Computed values

Q: What does r²SCAN give for Rb2Ca2Cl5Br (Cmmm) (remark: doubtful: it includes the strain energy of another functional's geometry)?
A: The ΔEf is -2.52 eV per atom.

Task: estimate the MACE-MPA-0 (machine-learned potential) result for In2GaAlO6 (indium gallium aluminum oxide) (P-6m2) (ε_biax = +2% in the (11-20) plane).
Answer: average volume per atom 11.9 Å³/atom

Task: estimate the PBE0@PBE result for SnGeSiN4 (Pm).
Answer: theoretical E_gap 3.43 eV

Task: estimate the PET-OMat-S (machine-learned potential) result for W2CrOsO12 (Imm2).
Answer: lowest zone-center optical phonon frequency (negative if imaginary) 34.58 cm⁻¹

Task: estimate the PET-OMat-S (machine-learned potential) result for HfNiSi2 (Pmn21) (+1.5% biaxial strain in the (001) plane).
Answer: total energy per atom referenced to zero strain 4.673 meV atom⁻¹ and average in-plane normal stress (+ tensile, − compressive) 3.399 GPa

Q: What does r²SCAN give for MoReS2Te2 (Imm2) (ε_biax = +2% in the (010) plane)?
A: The average volume per atom is 22.7 Å³/atom.

Q: What does GGA-PBEsol give for Li5BiO (lithium bismuth oxide) (F-43m) (under 2 GPa)?
A: The average volume per atom is 15.8 Å³/atom.

Task: estimate the r²SCAN result for PbSi4C4Sn (P3m1) (remark: doubtful: it includes the strain energy of another functional's geometry).
Answer: ΔEf 0.25 eV per atom

Q: What does r²SCAN give for ZrTi2Nb2N5 (zirconium titanium niobium nitride) (R3m) (uniaxially strained by -3.6% along [0001], zero transverse strain) (remark: doubtful: the k-mesh, or the interpolation on it, may be too coarse)?
A: The DOS within ~0.2 eV of EF is 0.406 states/eV per atom.

Task: estimate the PET-MAD-S 1.6+D3(BJ) (machine-learned potential) result for ZrGe2SiO8 (Cmmm) (ε_biax = +0.8% in the (001) plane).
Answer: average volume per atom 9.8 Å³/atom

Task: estimate the HSE06@PBE result for Li2CdZnP2 (lithium cadmium zinc phosphide) (R3m) (ε_biax = +1% in the (0001) plane).
Answer: theoretical minimum direct band gap 1.761 eV

Task: estimate the PBE+D3(BJ) result for Lu2Bi2AsCl (P3m1).
Answer: DOS within ~0.4 eV of EF 0.662 states/eV per atom

Task: estimate the HSE03 result for a 2D sheet of MoSe2 (molybdenum selenide).
Answer: theoretical E_gap 1.74 eV

Q: What does GGA-PBE give for ordered CdSe0.5Te0.5 (P-4m2)?
A: The lowest zone-center optical phonon frequency (negative if imaginary) is 41.02 cm⁻¹.

Task: estimate the PET-OMat-S (machine-learned potential) result for the Y-Hf-Fe compound YHfFe4 (F-43m) (remark: without LO-TO splitting).
Answer: highest optical phonon frequency at Γ 299 cm⁻¹

Task: estimate the PET-OMAD-S (machine-learned potential) result for monoclinic Rb2MoO4 (under uniaxial strain of +0.75% in the [100] direction).
Answer: average volume per atom 20.1 Å³/atom
In the lab, unstrained Rb2MoO4 (C2/m) shows a volume of 20.24 Å³/atom (diffraction).

Task: estimate the GGA-PBEsol result for Hf2ZrTiO8 (hafnium zirconium titanium oxide) (P1) (remark: doubtful).
Answer: orientationally averaged effective hole mass (harmonic average) 2.715 mₑ

Q: What does DFT-LDA give for InGa2Al3Sb6 (Pm) (remark: doubtful: it includes the strain energy of another functional's geometry)?
A: The ΔEf is -0.12 eV per atom.

Task: estimate the r²SCAN result for Ti5VC6 (titanium vanadium carbide) (C2/m).
Answer: DOS within ~0.4 eV of EF 0.229 states/eV per atom

Task: estimate the GGA-PBEsol result for In3P2As (Pmm2) (-1% biaxial strain in the (001) plane) (remark: doubtful: the gap is so narrow that the bands may be inverted).
Answer: orientationally averaged effective hole mass (harmonic average) 0.053 mₑ

Q: What does PBEsol+D3 give for AlBAs2 (P-6m2) (remark: doubtful)?
A: The DOS within ~0.2 eV of EF is 0.053 states/eV per atom.

Q: What does GGA-PBE give for TiPtSi (titanium platinum silicide) (Pnma) (remark: doubtful: it includes the strain energy of another functional's geometry)?
A: The ΔEf is -0.98 eV per atom.

Task: estimate the GGA-PBE result for the Mn-Al compound Mn3Al (Fm-3m) (remark: not the ground state; doubtful).
Answer: net spin moment 0.65 μB/atom

Q: What does PET-OMAD-S (machine-learned potential) give for CdZn3S2Se2 (P3m1)?
A: The G_Hill is 25.98 GPa, the Hill-averaged Young's modulus is 68.62 GPa, the elastic tensor component C11 is 96.30 GPa, the elastic tensor component C12 is 48.35 GPa, the elastic tensor component C13 is 40.54 GPa and the elastic tensor component C33 is 124.1 GPa.